Cu3Sn (P63/mmc) / DFT-r2SCAN / mean atomic volume 14.1 Å3/atom; vs measured: Cu3Sn (Cmcm): volume 14.29 Å³/atom (293 K, diffraction)
V6GaIr (Pm-3), 1 + 1 superlattice / DFT-PBEsol / mean atomic volume 13.2 Å3/atom
tetragonal TiMnCo4Sn2 (P4/mmm, No. 123), m/n superlattice, m = 1, n = 1 / DFT-PBEsol / mean atomic volume 13.2 Å3/atom
PdNi2 (P-3m1) / EAM (force field) / mean atomic volume 12.5 Å3/atom
Eu2Zn4Si3Ge (Amm2) / DFT-r2SCAN / mean atomic volume 18.5 Å3/atom
cubic Nb6GeSb (Pm-3, No. 200), m/n superlattice, m = 1, n = 1 / DFT-r2SCAN / mean atomic volume 17.8 Å3/atom
tetragonal LaCoGe2Si (I4mm, No. 107) / DFT-r2SCAN / mean atomic volume 18.0 Å3/atom
tetragonal Mg4CoCu3 (P4/mmm, No. 123) / DFT (LDA) / mean atomic volume 13.9 Å3/atom
Th2CuAgAs2O2 (P-4m2) / DFT-r2SCAN / mean atomic volume 17.5 Å3/atom
Y2Ag2SiGe (P-3m1), 2 + 2 superlattice / HISS / mean atomic volume 21.0 Å3/atom
Ni2AgPb (I4/mmm) / EAM (force field) / mean atomic volume 17.3 Å3/atom
cubic titanium(IV) selenide (TiSe2) (Fd-3m, No. 227) / PET-OMat-S (machine-learned potential) / mean atomic volume 22.5 Å3/atom; vs measured: TiSe2 (P-3m1): volume 21.60 Å³/atom (diffraction)